Calculated properties

## PtNiGe2 in Pmn21, (100) surface, 3.6 Å film
GGA-PBE results
mean density of states in a window of roughly ±0.4 eV centred on E<sub>F</sub>: 0.476 states/eV per atom

## Cu<sub>2</sub>WP<sub>2</sub>Cl<sub>2</sub> in Fmm2, orthorhombic
SevenNet-0+D3(BJ) (machine-learned potential) results
B<sub>0</sub>: 24 GPa

## La<sub>2</sub>BiO<sub>2</sub> (101) surface in I4/mmm, tetragonal, t<sub>film</sub> = 11.6 Å
r²SCAN results
calculated band gap E<sub>g</sub>: 0.00 eV

## Ta<sub>2</sub>ZrN<sub>3</sub> (10-10) surface in P-62m, hexagonal, t<sub>film</sub> = 18.3 Å
PET-OMAD-S (machine-learned potential) results
surface energy γ: 2.95 J/m2

## NaLiH<sub>4</sub>O<sub>2</sub>Cl<sub>2</sub> in Cmcm, orthorhombic
r²SCAN results
E<sub>f</sub>: -1.46 eV atom⁻¹

## Pb<sub>2</sub>HfZrO<sub>6</sub> in R3m, rhombohedral, neutral Pb-site vacancy (site 1 of 2), 30 atoms/cell
GGA-PBEsol results
mean radial displacement of the defect's first coordination shell (positive outward): 0.172 Å
maximum change in position of a host atom: 0.173 Å

## Na<sub>2</sub>TaNbO<sub>6</sub> (11-20) surface in R-3, rhombohedral, t<sub>film</sub> = 8.2 Å
GGA-PBEsol results
surface energy γ: 1.19 J/m2

## In<sub>5</sub>GaSe<sub>6</sub>, two-dimensional (2D) nanosheet
PET-OMAD-S (machine-learned potential) results
E<sub>f</sub>: -0.46 eV atom⁻¹

## Sb2ScFeO6 in R3m
DFT-LDA results
remark: not the ground state
E<sub>f</sub>: -1.95 eV atom⁻¹

## YPb<sub>2</sub>TaO<sub>6</sub> (010) surface in Amm2, orthorhombic, t<sub>film</sub> = 12.4 Å
SevenNet-l3i5+D3(BJ) (machine-learned potential) results
surface energy γ: 0.70 J/m2

## eta-AuSn<sub>4</sub> (001) surface in Ccce, orthorhombic, t<sub>film</sub> = 6.6 Å
GGA-PBE results
remark: doubtful
mean density of states in a window of roughly ±0.2 eV centred on E<sub>F</sub>: 0.406 states/eV per atom

## TaW<sub>2</sub>Mo<sub>2</sub>C<sub>5</sub> in P3m1, trigonal
r2SCAN+SOC results
mean density of states in a window of roughly ±0.4 eV centred on E<sub>F</sub>: 0.280 states/eV per atom

## MgCd<sub>3</sub>S<sub>2</sub>Te<sub>2</sub> in R3m, rhombohedral
GGA-PBEsol results
E<sub>f</sub>: -0.59 eV atom⁻¹

## NaLiNb2O6 in R3, Cl substituting for O (site 1 of 2), 1 in 24
RPBE results
net magnetic moment of the simulation cell (spin only): 1 Bohr magnetons
largest atomic spin magnetic moment: 0.386 Bohr magnetons

## Pb<sub>4</sub>CdTe<sub>5</sub> (110) surface in I4/m, tetragonal, t<sub>film</sub> = 7.1 Å
r²SCAN results
E<sub>vac</sub> − E<sub>VBM</sub>: 4.52 eV

## Pt<sub>2</sub>PbO<sub>4</sub> in P-1, triclinic, Ag substitutional on Pt (site 3 of 4), 1-in-8 replacement
GGA-PBEsol results
cell parameter a: 5.588 Å
cell length b: 6.120 Å
c: 6.634 Å
average nearest-neighbor distance at the 4-coordinate dopant site: 2.082 Å
relative change in volume per atom: 0.616 %

## ordered AlP<sub>0.5</sub>As<sub>0.5</sub> in R3m, rhombohedral, Sn substitutional on Al (next to 3 As and 1 P), 1-in-14 replacement
GGA-PBEsol results
cell parameter a: 3.951 Å
c: 19.46 Å
average nearest-neighbor distance at the 4-coordinate dopant site: 2.572 Å
relative change in volume per atom: 0.999 %

## α-PbO2-type tin(IV) oxide (001) surface in Pbcn, orthorhombic, t<sub>film</sub> = 5.3 Å
HSE06@PBE results
E<sub>vac</sub> − E<sub>VBM</sub>: 8.64 eV
observed: SnO2 (rutile, P42/mnm): ionisation energy 8.5 eV

## cubic BaF2 in Fm-3m, (111) surface, 14.5 Å film
r²SCAN results
calculated E<sub>g</sub> (direct): 6.876 eV
observed: bulk BaF2 (Fm-3m): smallest direct gap 11.0 eV (far-UV reflectance)

## MgAlInTiN<sub>4</sub> in P3m1, trigonal, neutral N-site vacancy (next to 1 Al, 1 In and 3 Mg), 32-atom supercell, referenced to the pure elements
PET-OMat-S+D3(BJ) (machine-learned potential) results
defect formation enthalpy ΔH<sub>f</sub>: 1.96 eV

## CdPbSSe (11-20) surface in R3m, rhombohedral, t<sub>film</sub> = 8.1 Å
GGA-PBE results
electron affinity (EA): 3.41 eV

## Fe<sub>2</sub>Co<sub>3</sub>Ni<sub>3</sub> in P-4m2, tetragonal, Al substitutional on Co (next to 4 Co, 4 Fe and 4 Ni), 16.7% Al-doped
GGA-PBEsol results
cell parameter a: 3.555 Å
c: 6.786 Å
average nearest-neighbor distance at the 12-coordinate dopant site: 2.491 Å
relative change in volume per atom: 1.529 %

## In<sub>2</sub>Sb<sub>2</sub>SeTe<sub>5</sub> (010) surface in Cm, monoclinic, t<sub>film</sub> = 8.5 Å
PET-OMat-S (machine-learned potential) results
surface energy γ: 0.09 J/m2

## orthorhombic palladium monosilicide
GGA-PBEsol results
mean density of states in a window of roughly ±0.2 eV centred on E<sub>F</sub>: 0.277 states/eV per atom